Li$_2$ZnTiO$_4$ (P2$_1$) was studied in r²SCAN, where its formation energy from the elements equals -2.5 eV per atom.
Within rev-vdW-DF2, half-Heusler HfRhSb is found to have a formation energy from the elements of -0.9 eV per atom.
Experimentally, CsAu3S2 (P-3m1) has a volume of 28.11 Å³/atom (diffraction). Within r²SCAN, CsAu$_3$S$_2$ (R-3m) is found to have a cell volume per atom of 37 Å³/atom.
Within r2SCAN+U+rVV10, VTcCl6 (P-31c) is found to have a formation energy from the elements of -1.2 eV per atom.
Li2LaNiO4 (I-42m) was studied in r2SCAN+U, where its weight fraction released as O$_2$ in the first step equals 2.3 %.
URh3Be2 (P6/mmm) was studied in GGA-PBE, where its highest magnetic moment on any atom equals 1.90 μB, its J$_s$ equals 0.27 T, its absolute spin polarisation at the Fermi level equals 57 % and its lowest energy among non-FM spin configurations, referenced to FM equals 16 meV per magnetic atom.
V2Ga (I4/mcm) was studied in GGA-PBE, where its highest magnetic moment on any atom equals 0.38 μB, its J$_s$ equals 0.00 T, its absolute spin polarisation at the Fermi level equals 0.0 % and its lowest energy among non-FM spin configurations, referenced to FM equals -3 meV per magnetic atom.
Be$_2$H(NH$_2$)Br$_2$ (C2) was studied in an optimally tuned hybrid with spin-orbit coupling, where its computed bandgap energy equals 8.2 eV.
Within r2SCAN+rVV10, LaAgCdAs2 (P3m1) is found to have a B$_0$ of 73 GPa.
Ta$_4$V$_5$Al$_3$ (Amm2) was studied in r²SCAN, where its net spin moment equals 0.0 μB per atom.
NaLi3O2 (Ibam) was studied in r2SCANh, where its computed minimum direct band gap equals 5.53 eV, its ρ equals 2.23 g cm⁻³ and its ΔE vs. competing phases equals 75 meV atom⁻¹.
Within r²SCAN, La$_2$Rh$_9$B$_6$ (P6/mmm) is found to have a ρ of 8.94 g cm⁻³, a ΔE vs. competing phases of -84 meV atom⁻¹, a cohesive energy of the solid of 6.24 eV per atom and a density of states at the Fermi level of 0.22 per eV per atom.
Within r²SCAN, La$_5$Mg$_4$Al (R-3m) is found to have a cell volume per atom of 31 Å³/atom.
Within GGA-PBE, NiSO4 (Cmcm) is found to have a shear elastic modulus of 49 GPa and a modulus of elasticity of 122 GPa.
Within r2SCAN+rVV10, MnC3S (No. 25) is found to have a ρ of 2.83 g cm⁻³, a ΔE vs. competing phases of 70 meV atom⁻¹, a cohesive energy of the solid of 6.30 eV per atom and a density of states at the Fermi level of 0.00 per eV per atom.
Within r2SCAN+rVV10, BaAu$_2$ (Fm-3m) is found to have a ρ of 8.50 g cm⁻³, a ΔE vs. competing phases of 439 meV atom⁻¹, a cohesive energy of the solid of 3.62 eV per atom and a density of states at the Fermi level of 0.05 per eV per atom.
Within HSE, K$_2$AuBi (Cmcm) is found to have a net spin moment of 0.0 μB per atom.
wolframite InTaO4 (P2/c) was studied in an optimally tuned hybrid (PBE-based), where its tuned fraction of short-range exact exchange equals 23.9 % and its position variance ⟨r²⟩ − ⟨r⟩² of the tuning Wannier function equals 1.10 Å².
Experiment gives FeF2 (amorphous) a saturation moment per atom of 1.3 μB (film, approximate; saturated at high field, below 21 K, magnetization). Experiment gives FeF2 (rutile, P42/mnm) an ordered moment of 3.93 μB (single crystal, for Fe, high-energy nonresonant magnetic x-ray diffraction). Within r2SCAN+U, iron difluoride (Pbcn) is found to have a highest magnetic moment on any atom of 3.47 μB, a J$_s$ of 0.00 T and a lowest energy among non-FM spin configurations, referenced to FM of -17 meV per magnetic atom.
Y$_2$MnFe$_2$Si$_5$ (P4/mnc) was studied in GGA-PBEsol, where its ρ equals 5.59 g cm⁻³ and its density of states at the Fermi level equals 0.45 per eV per atom.
Within GGA-PBE, MnNiGe (P-62m) is found to have a highest magnetic moment on any atom of 3.14 μB, a J$_s$ of 0.94 T, an absolute spin polarisation at the Fermi level of 52 % and a lowest energy among non-FM spin configurations, referenced to FM of 51 meV per magnetic atom.
Pb$_4$CuO$_5$ (P422) was studied in r²SCAN, where its ρ equals 7.91 g cm⁻³, its ΔE vs. competing phases equals 120 meV atom⁻¹ and its cohesive energy of the solid equals 3.97 eV per atom.
Gd$_2$BrCl$_3$ (P3m1) was studied in r²SCAN, where its formation energy from the elements equals -2.3 eV per atom.
Within r²SCAN, Nb$_2$OsAl$_3$ (P6$_3$/mmc) is found to have a net spin moment of 0.0 μB per atom.